Simulation summary

We ran SCAN+rVV10 on NaLi₂AcP₂ (P3̄m1) (remark: doubtful: the cell isn't fully relaxed) and found that its calculated bandgap energy is 1.12 eV. When Y₃Tl₃S₃TeSe₂ (Cm) is calculated with r²SCAN, the calculated bandgap energy is 1.61 eV. When delafossite ScCuO2 (R-3m) is calculated with HSE, the calculated bandgap energy is 3.78 eV. Measurements on it find an optical gap of 3.88 eV (3-layer polytype, powder, UV-vis absorption spectra). When Ba₂Se₂S (P1̄) is calculated with DD-RSH-CAM, the calculated bandgap energy is 2.54 eV. We ran DD-r²SCANH on GePtO₄ (I4₁md) and found that its calculated bandgap energy is 3.00 eV. We ran LDA on Mg₂Cu₃S₄Te (R3m) (+3% uniaxial strain along [0001], other dimensions held) and found that its calculated bandgap energy is 0.00 eV. When SrBi₂ZrO₆ (R3) is calculated with HSE12s, the calculated bandgap energy is 4.32 eV. We ran HSE on Mg₄Ga₄PN₃ (I4mm) and found that its calculated bandgap energy is 0.00 eV. When Ta₂Si (I4/mcm) (+2.4% biaxial strain in the (110) plane, other dimensions held) is calculated with r²SCAN, the calculated bandgap energy is 0.00 eV. Experiment gives unstrained Ta2Si (I4/mcm) a band gap of 0 eV (metallic, no gap). When AcLu₃O₄Se₂ (Cm) is calculated with HSE, the calculated bandgap energy is 2.85 eV. When kotulskite (PdTe) (+2.4% biaxial strain in the (10-10) plane) is calculated with LDA, the calculated bandgap energy is 0.00 eV. When unstrained PdTe (P63/mmc) is measured, the band gap is 0 eV (a metal, no gap). We ran HSE on ordered Ge₀.₅Si₂.₅C (Pmm2) (remark: doubtful) and found that its calculated bandgap energy is 0.21 eV. When LuWN₃ (P2₁/m) is calculated with SCAN, the calculated bandgap energy is 1.42 eV. When CdSnF₆ (Fm3̄m) (on the lattice of CaSnF6) is calculated with LDA, the calculated bandgap energy is 3.52 eV. We ran HSE06+D3(BJ) on Sr₃Bi₂Se₆ (R3̄m) (-1% uniaxial strain along [1-100]) and found that its calculated bandgap energy is 1.31 eV. When K2RbTlI4 (P2/m) is calculated with sX-LDA, the calculated bandgap energy is 3.79 eV.